Calculated properties

formula  space group  system  functional  result  experiment
KCd$_4$P$_3$  R$\bar{3}$m  -  DFT (PBEsol)  lattice constant a 4.328 Å; lattice constant c 35.11 Å; density 5.087 g/cm³; mean distance to the nearest neighbour 2.673 Å; shortest distance from Cd to its first shell of neighbours 2.551 Å; longest distance from Cd to its first shell of neighbours 2.730 Å  a = 4.353, c = 35.381 Å (200 K, diffraction)
Bi$_7$Br$_3$  C2/m  at p = 2 GPa  DFT (PBEsol)  lattice constant a 17.55 Å; lattice constant b 4.988 Å; lattice constant c 7.319 Å; density 9.057 g/cm³; mean distance to the nearest neighbour 2.983 Å; shortest distance from Br to its first shell of neighbours 2.866 Å  -
Ge4S2SeTe  Pm  -1% biaxial strain in the (001) plane  rev-vdW-DF2  lattice constant a 4.244 Å; lattice constant b 3.872 Å; lattice constant c 11.39 Å; density 5.048 g/cm³; mean distance to the nearest neighbour 2.536 Å; shortest distance from Te to its first shell of neighbours 2.778 Å  -
Sr$_2$Cu$_3$O$_4$Cl$_2$  I4/mmm  -  DFT-LDA  lattice constant a 5.348 Å; lattice constant c 12.34 Å; density 4.713 g/cm³; mean distance to the nearest neighbour 2.214 Å  a = 5.462, c = 12.591 Å (diffraction)
Cd3PAs  Cmme  -  DFT (PBE)  lattice constant a 8.773 Å; lattice constant b 9.190 Å; lattice constant c 6.404 Å; density 5.701 g/cm³; mean distance to the nearest neighbour 2.725 Å  -
ordered Hf$_{0.8}$Ti$_{0.2}$N  C2/m  -  DFT (PBEsol)  lattice constant a 10.43 Å; lattice constant b 3.143 Å; lattice constant c 7.697 Å; density 12.57 g/cm³; mean distance to the nearest neighbour 2.198 Å; β of the conventional cell 119.5 °  -
MgSn$_5$O$_6$  Cm  -  r2SCAN+D3(BJ)  lattice constant a 10.81 Å; lattice constant b 5.372 Å; lattice constant c 7.171 Å; density 5.819 g/cm³; mean distance to the nearest neighbour 2.110 Å; β of the conventional cell 101.9 °  -
layered LiMoO2  R-3m  -  DFT (PBEsol)  lattice constant a 2.755 Å; lattice constant c 16.03 Å; density 6.377 g/cm³; mean distance to the nearest neighbour 2.062 Å  a = 2.866, c = 15.474 Å (neutron powder diffraction)
CrMoN2  P3m1  -1% biaxial strain in the (0001) plane  DFT (PBEsol)  lattice constant a 2.733 Å; lattice constant c 10.81 Å; density 8.354 g/cm³; mean distance to the nearest neighbour 2.058 Å; shortest distance from Mo to its first shell of neighbours 2.103 Å; longest distance from Mo to its first shell of neighbours 2.181 Å  -
HfZr$_2$WF$_{12}$  R$\bar{3}$m  -  DFT-LDA  lattice constant a 6.169 Å; lattice constant c 23.92 Å; density 4.883 g/cm³; mean distance to the nearest neighbour 2.017 Å; shortest distance from W to its first shell of neighbours 2.017 Å; longest distance from W to its first shell of neighbours 2.017 Å  -
PbAl$_2$HfO$_6$  I$\bar{4}$2m  -  DFT (r2SCAN)  lattice constant a 5.225 Å; lattice constant c 7.538 Å; density 8.644 g/cm³; mean distance to the nearest neighbour 1.991 Å  -
HfNbV$_2$O$_8$  C2/m  biaxially strained by -1.2% in the (100) plane  DFT (PBE)  lattice constant a 9.542 Å; lattice constant b 6.079 Å; lattice constant c 4.638 Å; density 6.188 g/cm³; mean distance to the nearest neighbour 1.982 Å; shortest distance from Nb to its first shell of neighbours 1.979 Å  -